Calculated properties

intermetallic IrRh2Fe3Pt2 in No. 69 by r2SCAN meta-GGA → net magnetic moment μ 1.40 μB/atom
NaMg2AlSeS3 in Cm, +2% biaxial strain in the (010) plane, other dimensions held by DFT (PBEsol) (remark: doubtful) → orientationally averaged effective hole mass (harmonic average) 1.758 m_0
manganese rhodium germanide Mn2Rh3Ge in No. 164 by HSE06 hybrid DFT → computed electronic band gap 0.00 eV
intermetallic Sc3Au2Cu in No. 164 by r2SCAN+rVV10 → electronic density of states near the Fermi level (within about 0.4 eV) 0.685 states/eV per atom
Sc4SiPS2 in No. 69 by optB88-vdW (remark: doubtful: it includes the strain energy of another functional's geometry) → ΔE vs. I-4m2 order 11.54 meV per atom
Zr4C2NO in P2/m by SevenNet-l3i5 (machine-learned potential) → V/N 12.7 Å³/atom
intermetallic ZrTa2Fe3 in No. 123, (001) biaxial strain, ε = -1.2% by DFT (PBEsol) → energy relative to the unstrained structure 4.464 meV per atom, average in-plane normal stress (+ tensile, − compressive) -3.978 GPa
lead tin mercury telluride Pb2Sn3HgTe6 in No. 12 by TM → computed electronic band gap 0.00 eV
intermetallic VAu3 in No. 194 by SevenNet-0 (machine-learned potential) → formation energy 0.02 eV per atom
3R-Nb2CS2, +0.8% uniaxial deformation along [11-20] by rev-vdW-DF2 → electronic density of states near the Fermi level (within about 0.2 eV) 0.323 states/eV per atom, energy relative to the unstrained structure 0.773 meV per atom, axial stress under uniaxial loading (tensile positive) 1.973 GPa
ReSTe in No. 216, (111) biaxial strain, ε = +3% by r2SCAN meta-GGA → lattice parameter along the a axis 10.28 angstrom, D_calc 8.466 g/cm3, mean nearest-neighbor separation 2.502 angstrom, shortest Re–X distance (X in the first shell) 2.331 angstrom, longest Re bond length in the first coordination shell 2.336 angstrom, relative change in the (111) interplanar spacing -1.722 % [experiment: unstrained ReSTe (F-43m): a = 10.044 Å (296 K, diffraction)]
intermetallic Rh4Co5 in No. 139 by r2SCAN meta-GGA (remark: doubtful: it includes the strain energy of another functional's geometry) → formation energy 0.03 eV per atom
ScInN2 in P3m1, -1.2% uniaxial strain along [0001] by DFT (PBEsol) → computed electronic band gap 0.82 eV
La2Bi4O8BrCl in I4/mmm by DFT (PBEsol) → G_Hill 34.34 GPa, Young's modulus E in the Hill approximation 88.37 GPa, C11 187.0 GPa, C12 49.06 GPa, C13 31.24 GPa
Mg3Hg3Se5Te in No. 12 by r2SCAN meta-GGA → D_calc 7.108 g/cm3, mean nearest-neighbor separation 2.772 angstrom, lattice parameter along the a axis 12.69 angstrom, unit-cell edge length b 5.750 angstrom, c lattice constant 8.053 angstrom, β (conventional cell) 107.8 deg
intermetallic Mo4WAl in No. 12, ε_biax = +2% in the (001) plane, all other strains zero by EAM (force field) → energy relative to the unstrained structure 19.11 meV per atom, average in-plane normal stress (+ tensile, − compressive) 9.192 GPa